Calculated properties

With PET-MAD-S 1.6 (machine-learned potential), we obtain for a two-dimensional (2D) nanosheet of PtSe4Sn (+2.25% biaxial strain in its plane) an energy relative to the unstrained structure of 11.11 meV/atom and a mean in-plane 2D stress (positive = tensile) of 1.827 N/m.

Calculations on cubic Ti (space group No. 229) with r²SCAN yield a compression modulus of 101 GPa. Experimentally, it has a bulk modulus of 89.6 GPa (β, adiabatic, just above the transformation temperature to the β-phase).

With LDA, we obtain for rhombohedral AlGaInO6Sc (space group No. 146) (-0.75% uniaxial strain along [0001]) an avg. transverse strain ε_T of 0.195 %.

Calculations on hexagonal AlN (space group No. 194) with LDA yield a directionally averaged hole effective mass (harmonic mean) of 1.870 mₑ.

With revPBE, we obtain for Ti2CdN2 (space group P4mm) a N(E) within ~0.2 eV of E_F of 0.517 states/eV per atom.

With MACE-MPA-0 (machine-learned potential), we obtain for monoclinic CoNi6PtSi4 (space group No. 6) (+1.6% uniaxial strain along [010], other dimensions held) an energy relative to the unstrained structure of 2.864 meV/atom and a uniaxial tensile stress (negative in compression) of 4.935 GPa.

With PET-OMat-S+D3(BJ) (machine-learned potential), we obtain for hexagonal ordered W0.5Mo0.5SeTe (space group No. 187) (remark: without LO-TO splitting) a highest-frequency Γ mode without LO–TO splitting of 336 cm-1.

With PBEsol, we obtain for α-BiLi a wavenumber of the lowest-lying optical phonon at the Brillouin zone centre (negative if imaginary) of 189.2 cm-1.

Calculations on Ti2TaCu6Pt3 (space group Pmm2) with r²SCAN yield a V/N of 13.9 Å^3/atom.

Calculations on orthorhombic AlBi2LiPb (space group No. 47) (+1.2% biaxial strain in the (001) plane) with PBEsol yield a calculated VBM–CBM gap of 0.00 eV.

With PBEsol, we obtain for monoclinic ordered Ta0.5Nb0.5SbO5 (space group No. 6) (-0.75% biaxial strain in the (100) plane) an electron effective mass of 0.53 mₑ.

Calculations on wurtzite SZn with PBE+D3 yield a Hill-averaged shear modulus G_H of 34.33 GPa, a Young's modulus (Voigt–Reuss–Hill average) of 90.00 GPa, a C11 of 127.9 GPa, a C12 of 60.77 GPa and a C13 of 46.09 GPa. In the lab, it shows a shear modulus of 33.3 GPa (single crystal), a Young's modulus of 87.3 GPa (single crystal), a C11 of 122 GPa (single crystal, ultrasonic), a C12 of 66.3 GPa and a C13 of 46 GPa (single crystal, ultrasonic).

Calculations on a two-dimensional (2D) nanosheet of I2Ni with PW91+U yield a net magnetic moment μ of 0.67 Bohr magnetons per atom.

With PBE, we obtain for cubic Al2LiPd (space group No. 225) a wavenumber of the lowest-lying optical phonon at the Brillouin zone centre (negative if imaginary) of 188.8 cm-1.

Calculations on rhombohedral Ge3Si7Sn4 (space group No. 160) (at 1.5 GPa) with PET-OMAD-S (machine-learned potential) yield a V/N of 23.7 Å^3/atom.

Calculations on AgCuSn (space group I4/mmm) (-2.4% uniaxial strain along [110]) with PET-OMAD-S (machine-learned potential) yield a V/N of 17.6 Å^3/atom.

Calculations on trigonal ordered In0.5Al0.5N (space group No. 156) (on the lattice of ScAlN2) with MACE-MPA-0 (machine-learned potential) yield a C44 of 38.06 GPa, a VRH Poisson's ratio of 0.367, a polycrystalline longitudinal elastic wave velocity v_l of 6.744 km/s, a shear sound speed (polycrystalline) of 3.087 km/s and a θ_D from elastic constants of 446.2 K.

With r²SCAN, we obtain for orthorhombic CoMnNiPd (space group No. 25) a V/N of 12.9 Å^3/atom.

Calculations on monoclinic CrI2 (space group No. 4) (+1.5% biaxial strain in the (010) plane) with PBE+D3(BJ) yield a V/N of 31.9 Å^3/atom. As measured, unstrained CrI2 (Cmc21) has a volume of 33.43 Å³/atom (diffraction).

Calculations on orthorhombic BGa2P3 (space group No. 44) (+3% biaxial strain in the (001) plane) with PBEsol yield an electron effective mass of 0.33 mₑ.

Calculations on trigonal ordered AlAs0.5Sb0.5 (space group No. 156) (+2% uniaxial strain along [0001]) with HSE06+SOC yield a calculated VBM–CBM gap of 0.70 eV.

With PBE, we obtain for hexagonal Co3P2Sc (space group No. 191) (+3.6% shear strain between [1-100] and [0001]) a net magnetic moment μ of 0.02 Bohr magnetons per atom.

Calculations on tetragonal CHf4N (space group No. 119) (-2.25% biaxial strain in the (001) plane, other dimensions held) with PBEsol yield a N(E) within ~0.2 eV of E_F of 0.373 states/eV per atom and an average of the two in-plane principal stresses (tension taken as positive) of -12.68 GPa.

Calculations on hexagonal NaSb (space group No. 194) (started as wurtzite) with PBE yield a V/N of 37.5 Å^3/atom. Experiment gives NaSb (P21/c) a volume of 29.80 Å³/atom (diffraction).

Calculations on Sb3V3N8 (space group Pm) with PET-OMAD-S (machine-learned potential) yield a heat of formation of -0.18 eV atom⁻¹.

With PBE, we obtain for cubic ordered Ga0.25Sc0.75N (space group No. 215) a V/N of 13.9 Å^3/atom.

Calculations on orthorhombic AgK2Te4V (space group No. 70) with TPSS yield a calculated smallest direct gap of 0.757 eV.

Calculations on rhombohedral B4Fe3LaO12 (space group No. 155) (+1.5% biaxial strain in the (0001) plane) with r²SCAN (remark: not the ground state) yield a lattice strain perpendicular to the (0001) planes of -1.674 %.

Calculations on Cl6Cs2NaSb double perovskite (space group No. 225) with revPBE yield a calculated VBM–CBM gap of 3.13 eV.

Calculations on tetragonal Ca2Cl2CuO2 (space group No. 139) (+2% biaxial strain in the (001) plane, other dimensions held) with PBEsol+D3 yield a N(E) within ~0.2 eV of E_F of 0.134 states/eV per atom.

With revPBE, we obtain for tetragonal ordered W0.5Mo0.5O3 (space group No. 103) an electron effective mass of 0.24 mₑ.

Calculations on Sr3NP (space group Pm-3m) with GW (G0W0 from PBE) yield a calculated VBM–CBM gap of 1.06 eV.